Simulation summary

GGA-PBEsol predicts that Ca₂Ni₃As [R-3m, rhombohedral] (shear strain of +1.2% between the [0001] and [11-20] directions) has a N(E) within ~0.2 eV of EF of 0.551 states/eV per atom, an energy difference ΔE with respect to the unstrained lattice of 0.251 meV/atom and a tangential stress of 0.426 GPa.
EAM (force field) predicts that WFe₂Pt [I-4m2, tetragonal] (remark: without LO-TO splitting) has a highest Γ-point phonon frequency of 238 cm⁻¹.
MACE-MPA-0 (machine-learned potential) predicts that MnFe [P-6m2, hexagonal] (P-6m2 atomic arrangement with 64% mixed pairs) has a total energy with respect to the P-3m1-ordered phase of 79.41 meV/atom.
HISS gives UPt₂In [I4/mmm, tetragonal] (biaxial ε∥ = +2%, (001) plane) a N(E) within ~0.4 eV of EF of 0.451 states/eV per atom and a maximum spin magnetic moment on a single atom of 1.933 μ_B.
vdW-DF2 gives Nb₃Au₂ [I4/mmm, tetragonal] (uniaxial strain ∥ [001]: +3%, transverse dimensions constant) a N(E) within ~0.2 eV of EF of 0.761 states/eV per atom.
r2SCAN+rVV10 gives CoI₃ [C2/m, monoclinic] (ε_[010] = +1.6%, uniaxial) a calculated smallest valence-to-conduction band gap at the same k-point of 0.970 eV.
r2SCAN+D4 predicts that Li₂UO₄ [Cmmm, orthorhombic] has a mean high-frequency relative permittivity of 3.618 and an isotropically averaged refractive index n(λ → ∞) of 1.902.
r2SCAN+D3(BJ) predicts that TaCl₃Br [C2/m, monoclinic] has an electron effective mass of 2.18 mₑ.
GGA-PBEsol gives Hf₄Ru₃Co [Pmmm, orthorhombic] (biaxial ε∥ = -0.5%, (001) plane) an a of 3.171 Å, a cell length b of 4.479 Å, a cell length c of 9.030 Å, a mass per unit volume of 13.94 g/cm^3, a mean nearest-neighbour (NN) spacing of 2.736 Å and a minimum first-shell distance around Co of 2.724 Å.
GGA-PBEsol predicts that TiTa₃Nb₂Ru₆ [P4mm, tetragonal] has a N(E) within ~0.4 eV of EF of 0.838 states/eV per atom, a Hill-averaged shear modulus GH of 87.46 GPa, a Hill Young's modulus EH of 235.1 GPa, a stiffness matrix element C11 of 400.3 GPa, a stiffness matrix element C12 of 151.1 GPa and a stiffness matrix element C13 of 201.2 GPa.
HSE06 hybrid DFT gives RhCu7 [Fm-3m] a bulk modulus B of 144 GPa.
r2SCAN+rVV10 gives Ir₂Ni [P-3m1, trigonal] a N(E) within ~0.2 eV of EF of 1.169 states/eV per atom and a mean carrier speed at the Fermi energy of 4.275 10⁵ m/s.
SCAN gives TiPdGe [F-43m, cubic] an electron effective mass of 1.19 mₑ.
HSE06 hybrid DFT predicts that PtZn₇Ag [Fmm2, orthorhombic] has a N(E) within ~0.2 eV of EF of 0.214 states/eV per atom.
r2SCAN+rVV10 gives Hf₂ZrS₄Te₂ [P-3m1, trigonal] a formation energy from the elements of -1.56 eV per atom.
HSE06 hybrid DFT gives Pb₄CdS₅ [R-3m, rhombohedral] a formation energy from the elements of -0.55 eV per atom.
GFN1-xTB (tight binding) gives Pd7In [I4/mmm] a bulk modulus B of 135 GPa.
HSE06 hybrid DFT gives K₂PbF₂I₄ [I4/mmm, tetragonal] a formation energy from the elements of -1.36 eV per atom.
PET-OMat-S+D3(BJ) (machine-learned potential) predicts that C₆H₁₁F₆N₂P [P2₁/c, monoclinic] (remark: without LO-TO splitting) has a highest Γ-point phonon frequency of 3236 cm⁻¹.
HSE06 hybrid DFT predicts that MgHg2Zn3Te6 [Pmm2] (at 2 GPa) has a volume per atom of 30.5 Å3/atom.
HSE06 hybrid DFT gives Ti₄FeRh [P4/mmm, tetragonal] (remark: doubtful: it includes the strain energy of another functional's geometry) a formation energy from the elements of -0.34 eV per atom.
GGA-PBEsol gives In₄NPBi₂ [P3m1, trigonal] (4 GPa) an a of 3.442 Å, a cell length c of 18.32 Å, a mass per unit volume of 8.150 g/cm^3, a mean nearest-neighbour (NN) spacing of 2.553 Å, a minimum first-shell distance around In of 2.121 Å and a d_max from In to its first coordination shell of 3.442 Å.
In the lab, UAsS (P4/nmm) shows a volume of 20.41 Å³/atom (diffraction). SevenNet-l3i5 (machine-learned potential) predicts that UAsS [I4/mmm, tetragonal] has a volume per atom of 20.1 Å3/atom.
sX-LDA predicts that C₂₆H₈F₄N₄S₂ [P2₁/c, monoclinic] (1.5 GPa) has a calculated band-gap energy of 0.50 eV.